Computed values

We ran optB86b-vdW on MoReTe$_4$ (P-6m2) (at 0.5 gigapascals) and found that its net magnetic moment is 0.09 μB/atom.
When PdCo$_3$ (R-3m) ((0001) in-plane biaxial strain of -2.25%) is calculated with DFT-PBE, the net magnetic moment is 1.33 μB/atom.
We ran MS2 on Mn$_2$CO (P-6m2) and found that its net magnetic moment is 1.55 μB/atom.
We ran DFT-r2SCAN on MnZrO3 (R3c) and found that its net magnetic moment is 0.00 μB/atom.
When LiCdCrF$_6$ (P-31c) is calculated with PBE+U, the net magnetic moment is 0.33 μB/atom.
We ran DFT-PBE on Fe$_4$CoNi (Pm) and found that its net magnetic moment is 2.07 μB/atom.
We ran DFT-PBE on RuCoRh (I4mm) (remark: doubtful) and found that its net magnetic moment is 0.27 μB/atom.
We ran AM05 on Cu$_2$NCl (P3m1) and found that its net magnetic moment is 0.18 μB/atom.
When HfVO$_4$ (P2$_1$) (alternating spin-up and spin-down (010) planes) is calculated with DFT-PBE, the net magnetic moment is 0.00 μB/atom.
We ran DFT-PBE on Ni$_5$Pd (P-3m1) and found that its net magnetic moment is 0.59 μB/atom.
We ran DFT-PBEsol on NiHgO$_4$ (Amm2) and found that its net magnetic moment is 0.03 μB/atom.
When Heusler Ni$_2$MnSn ((111) in-plane biaxial strain of -1.6%) is calculated with BLYP, the net magnetic moment is 0.97 μB/atom. Experiment gives unstrained Ni2MnSn (Fm-3m) a saturation moment per atom of 1.012 μB (saturation magnetisation).
When MnPtSb (P42/mmc) is calculated with DFT-PBEsol, the net magnetic moment is 1.46 μB/atom. Experiment gives MnPtSb (C1b, F-43m) a saturation moment per atom of 1.38 μB.
When AuCoAsO$_4$ (P2$_1$/c) is calculated with PBE+U, the net magnetic moment is 0.00 μB/atom.
We ran r2SCAN+rVV10 on CrMnBi$_2$ (P-3m1) and found that its net magnetic moment is 1.81 μB/atom.
We ran DFT-r2SCAN on MoV$_3$O$_8$ (C2/m) ((001) in-plane biaxial strain of -0.75%) and found that its net magnetic moment is 0.42 μB/atom.
When Ruddlesden–Popper potassium tetrafluoronickelate(II) ([100]–[001] shear strain: +1.5%) is calculated with PBE+U, the net magnetic moment is 0.00 μB/atom.
When TiAg$_3$ (Pm-3m) is calculated with DFT (LDA), the net magnetic moment is 0.45 μB/atom.
When NaNdS2 (R-3m) (+1% biaxial strain in the (0001) plane) is calculated with r2SCAN+D3(BJ)-ATM, the net magnetic moment is 0.75 μB/atom.
We ran vdW-DF-cx on FeNiBr$_4$ (C2/m) (same cell size and shape as FeNiCl$_4$) and found that its net magnetic moment is 1.00 μB/atom.
When rutile manganese(II) fluoride (P4$_2$/mnm) ((001) in-plane biaxial strain of +1.2%) is calculated with PBE+U (remark: not the ground state), the net magnetic moment is 1.67 μB/atom.
When RbHgMnF6 (Imma) is calculated with DFT-r2SCAN, the net magnetic moment is 0.00 μB/atom.
We ran LDA (VWN) on NbCo (Pm-3m) and found that its net magnetic moment is 0.00 μB/atom.
We ran DFT-PBEsol on Al5Co2MnNi2 (P4/mmm) and found that its net magnetic moment is 0.17 μB/atom.